Computed values

| Formula | Symmetry | System | experimental value | Method | Average volume per atom [Å³/atom] |
|---|---|---|---|---|---|
| rhombohedral HfBaO2F2 | R3m | - | - | DFT-PBE | 14.9 |
| L12 YPt3 | Pm-3m | - | volume = 16.93 Å³/atom (diffraction) | DFT (LDA) | 16.4 |
| orthorhombic Sn3CuAu2 | Cmc21 | -1% biaxial strain in the (001) plane | - | DFT-PBE | 22.0 |
| cotunnite-type BaH2 | - | -2.4% uniaxial strain along [100] | unstrained BaH2 (Pnma): volume = 18.54 Å³/atom (diffraction) | CHGNet 0.3.0+D3(BJ) (machine-learned potential) | 17.6 |
| Fe6ZnSi | P2/m | - | - | DFT-PBE | 11.8 |
| rhombohedral Bi3SbSe6 | R-3m | - | - | optB86b-vdW | 28.4 |
| C15 HfZn2 | Fd-3m | - | volume = 16.34 Å³/atom (diffraction) | DFT-PBEsol | 15.8 |
| monoclinic ZrSSe | C2/m | - | - | rev-vdW-DF2 | 24.0 |
| trigonal Cd3Mg3SeTe5 | P3m1 | +3.6% biaxial strain in the (10-10) plane | - | DFT (r2SCAN) | 34.5 |
| MnCr2O4 | I41md | +3% biaxial strain in the (100) plane | unstrained MnCr2O4 (Fd-3m): volume = 10.72 Å³/atom (diffraction) | PET-OMat-S (machine-learned potential) | 11.8 |
| diamond cubic Si | Fd-3m | - | volume = 20.02 Å³/atom (diffraction) | PET-MAD-S 1.6 (machine-learned potential) | 20.2 |
| rhombohedral SnPb | R-3m | -3% biaxial strain in the (10-10) plane | - | MACE-MPA-0 (machine-learned potential) | 29.3 |
| trigonal Fe5Mn | P-3m1 | -0.75% biaxial strain in the (0001) plane | - | MACE-MPA-0 (machine-learned potential) | 11.4 |
| orthorhombic Cd3SeTe2 | Imm2 | +0.75% biaxial strain in the (010) plane | - | PET-MAD-S 1.6 (machine-learned potential) | 33.3 |
| ScInGa2O6 | Cm | - | - | MACE-MPA-0 (machine-learned potential) | 12.4 |
| orthorhombic WSnO5 | Pmm2 | at 8 GPa | - | DFT (r2SCAN) | 13.5 |